Calculated properties

formula & symmetry & case & functional & remark & result & observed \\
\hline
hexagonal ZnZrHf & P6$_3$/mmc, no. 194 & - & PBEsol & - & cell volume per atom 19 Å³/atom & - \\
hexagonal Cu$_2$YMg & P6$_3$/mmc, no. 194 & - & PBEsol & - & density of states within about 0.2 eV of the Fermi energy 0.760 states/eV per atom; Voigt–Reuss–Hill shear modulus 32.85 GPa; Hill Young's modulus E$_H$ 86.42 GPa; elastic tensor component C$_{11}$ 117.2 GPa; elastic tensor component C$_{12}$ 59.31 GPa; elastic tensor component C$_{13}$ 55.31 GPa & - \\
trigonal ZrHf$_2$S$_4$Te$_2$ & P3m1, no. 156 & at 4 GPa & rVV10 & without LO-TO splitting & top zone-centre optical mode 325 1/cm & - \\
rhombohedral Cu$_3$CrTeSe$_3$ & R3m, no. 160 & - & MACE-MPA-0 (machine-learned potential) & - & incompressibility 25 GPa & - \\
tetragonal Al$_2$InP$_2$As & I$\bar{4}$m2, no. 119 & -1.5% biaxial strain in the (110) plane & HSE06 & - & calculated bandgap energy 2.1 eV & - \\
cubic Hf$_3$MgO$_4$ & Pm$\bar{3}$m, no. 221 & - & PBEsol & - & density of states within about 0.2 eV of the Fermi energy 0.533 states/eV per atom & - \\
rhombohedral Zr$_3$N$_2$ & R$\bar{3}$m, no. 166 & - & LDA & - & density of states within about 0.2 eV of the Fermi energy 0.523 states/eV per atom & - \\
AsP & P-3m1 & at 2 GPa & HSE06+D3(BJ) & - & density of states within about 0.2 eV of the Fermi energy 0.153 states/eV per atom; mean carrier speed at the Fermi energy 8.686 10⁵ m/s & - \\
cubic InCu$_4$Sc & F$\bar{4}$3m, no. 216 & - & HSE06 & without LO-TO splitting & top zone-centre optical mode 293 1/cm & - \\
monoclinic ordered W$_{0.625}$Mo$_{0.375}$ & Pm, no. 6 & - & r2SCAN & - & density of states within about 0.2 eV of the Fermi energy 0.405 states/eV per atom & - \\
cubic ZrLu$_3$ & Pm$\bar{3}$m, no. 221 & - & HSE06 & - & lowest optical-branch frequency at the BZ center (negative for an imaginary mode) 74.76 1/cm & - \\
rhombohedral Be$_4$HgSTe$_4$ & R3m, no. 160 & - & r2SCAN & - & cell volume per atom 23 Å³/atom & - \\
rhombohedral AgNi & R$\bar{3}$m, no. 166 & - & PET-OMat-S (machine-learned potential) & - & Voigt–Reuss–Hill shear modulus 39.95 GPa; Hill Young's modulus E$_H$ 108.3 GPa; elastic tensor component C$_{11}$ 200.9 GPa; elastic tensor component C$_{12}$ 103.1 GPa; elastic tensor component C$_{13}$ 80.29 GPa; elastic tensor component C$_{33}$ 197.6 GPa & - \\
trigonal Nb$_2$TiBaO$_8$ & P$\bar{3}$m1, no. 164 & - & PET-OMAD-S (machine-learned potential) & - & Voigt–Reuss–Hill shear modulus 25.25 GPa; Hill Young's modulus E$_H$ 67.59 GPa; elastic tensor component C$_{11}$ 127.6 GPa; elastic tensor component C$_{12}$ 76.77 GPa; elastic tensor component C$_{13}$ 35.92 GPa; elastic tensor component C$_{33}$ 96.12 GPa & - \\
trigonal PdV$_2$SrS$_8$ & P$\bar{3}$, no. 147 & - & LDA+U & doubtful & ε(0) 28 & - \\
orthorhombic CuV$_2$S$_4$ & Imm2, no. 44 & at 10 GPa & MACE-MPA-0 (machine-learned potential) & - & lowest optical-branch frequency at the BZ center (negative for an imaginary mode) -44.09 1/cm & - \\
SrBe2PAs & I4mm & - & LDA & - & m$_h$* (harmonic average over directions) 0.155 m_0 & - \\
monoclinic CdAg$_2$GeSeTe$_3$ & Cm, no. 8 & -1% uniaxial strain along [100] & r2SCAN & without LO-TO splitting & top zone-centre optical mode 241 1/cm & - \\
tetragonal TlZnSr$_4$ & P4/mmm, no. 123 & - & HSE12s & - & elastic tensor component C$_{33}$ 29.53 GPa; elastic tensor component C$_{44}$ 14.05 GPa; Poisson's ratio (Hill) 0.180; polycrystalline P-wave velocity 2.964 km/s; speed of sound (shear waves, polycrystal) 1.851 km/s; elastic Debye temperature θ$_D$ 176.7 K & - \\
tetragonal Rh$_2$MgBaN$_2$ & P4/mmm, no. 123 & - & HSE06 & - & ΔE$_f$ -0.1 eV per atom & - \\
rhombohedral NaKO$_6$At$_2$ & R3, no. 146 & - & LAK & doubtful: it includes the strain energy of another functional's geometry & ΔE$_f$ -1.2 eV per atom & - \\
orthorhombic NiPtCoMn & Pmmm, no. 47 & +1.5% biaxial strain in the (001) plane & r2SCAN & - & density of states within about 0.2 eV of the Fermi energy 0.513 states/eV per atom; mean carrier speed at the Fermi energy 5.156 10⁵ m/s; spin polarization near the Fermi level -31.88 %; maximum spin magnetic moment on a single atom 3.874 Bohr magnetons; strain energy 3.490 meV per atom; average in-plane stress (σ$_{xx}$ + σ$_{yy}$)/2 (tensile > 0) 2.923 GPa & - \\
monoclinic LaNaSeS & C2/m, no. 12 & - & PBEsol+D3(BJ) & doubtful & CBM effective mass 0.50 m_0 & - \\
cubic InPdRuMg & F$\bar{4}$3m, no. 216 & -0.8% biaxial strain in the (111) plane & r2SCAN & - & lattice constant a 6.323 Å; ρ 9.110 g/cm3; average nearest-neighbor distance 2.729 Å; minimum first-shell coordination distance d$_{min}$ of In 2.731 Å; largest In–ligand distance in the first coordination shell 2.758 Å; perpendicular strain ε$_⊥$ along the (111) normal 0.516 % & - \\
rhombohedral Sn$_4$Ag$_3$ & R$\bar{3}$m, no. 166 & - & PBEsol & - & incompressibility 71 GPa & - \\
monoclinic GaCuBeSe$_3$ & Cm, no. 8 & - & PBEsol & - & CBM effective mass 0.11 m_0 & - \\
Si-III & - & - & LDA & - & cell volume per atom 18 Å³/atom & volume = 18.26 Å³/atom (diffraction) \\
tetragonal Zn$_3$AgRh$_2$ & P4/mmm, no. 123 & - & PBEsol & - & incompressibility 162 GPa & - \\
D03 GaMn$_3$ & Fm$\bar{3}$m, no. 225 & - & r2SCAN-L & not the ground state & cell volume per atom 13 Å³/atom & - \\
In3AlSe6 & R3 & - & HSE06 & - & calculated direct band gap 0.691 eV & - \\
hexagonal Zn$_4$AuZr & P6/mmm, no. 191 & - & SevenNet-0 (machine-learned potential) & - & incompressibility 114 GPa & - \\
monoclinic Sr$_4$GeSeI$_2$ & P2/m, no. 10 & - & r2SCAN & - & average Se-site bond length (6 nearest neighbors) 3.164 Å & - \\